- tetragonal ScZrRu3Ni3 (P-4m2), +1.6% strain along [110], no Poisson relaxation: GGA-PBEsol calculated electronic band gap 0.00 eV
- trigonal lanthanum scandate (P3m1): GW (G0W0 from PBE) calculated electronic band gap 5.37 eV; vs lab value: LaScO3 (Pnma): band gap 6.0 eV (onset of optical conductivity)